compound & space group & theory & bulk modulus B [GPa] & measured \\
\hline
HNbS₂ & #160 & PET-MAD-S 1.6+D3(BJ) (machine-learned potential) & 57 & - \\
Mo₂SiSn₃ & #42 & PBEsol & 141 & - \\
STe₂Zn₃ & #9 & Stillinger-Weber (force field) & 85 & - \\
Ge₂LaMnPd & #119 & HSE06 & 97 & - \\
AlGaSb₂ & #156 & PET-OMAD-S (machine-learned potential) & 49 & - \\
HfLiRhSi & #216 & PBEsol & 164 & - \\
Ag₃In₂Ni & #10 & SevenNet-l3i5 (machine-learned potential) & 92 & - \\
CdRhRuSn & #216 & PBEsol & 186 & - \\
TiPdAu2 & Pmmn & EAM (force field) & 148 & - \\
As₂B₅PSb₂ & #44 & PBEsol & 129 & - \\
O₆PSbSr & #149 & PBEsol & 120 & - \\
Cr4Ga & I4/m & PBEsol & 244 & - \\
Al₂Cu₂SeTe₃ & #5 & CAM-B3LYP & 54 & - \\
GeMg₂ & #129 & PET-OMAD-S (machine-learned potential) & 49 & GeMg2 (Fm-3m): bulk modulus = 54.6 GPa (single crystal, from measured single-crystal elastic constants) \\
Ga₅N₄P & #44 & GFN1-xTB (tight binding) & 85 & - \\
AlRuTa & #63 & MACE-MPA-0 (machine-learned potential) & 211 & - \\
TiRhPtAl & I-4m2 & HSE06 & 220 & - \\
AlNaPo₂ & #140 & PET-MAD-S 1.6 (machine-learned potential) & 23 & - \\
C₅PbSi₄ & #160 & PBEsol & 186 & - \\
AgAl₂NaS₄ & #82 & MACE-MPA-0+D3(BJ) (machine-learned potential) & 54 & - \\
SiTi₂Zn & #123 & HSE06 & 125 & - \\
ScZr4 & I4/m & PET-OMat-S (machine-learned potential) & 76 & - \\
AuHfZn & #187 & PET-OMat-S (machine-learned potential) & 124 & - \\
CsMgAuSe2 & P2/c & SevenNet-l3i5 (machine-learned potential) & 17 & - \\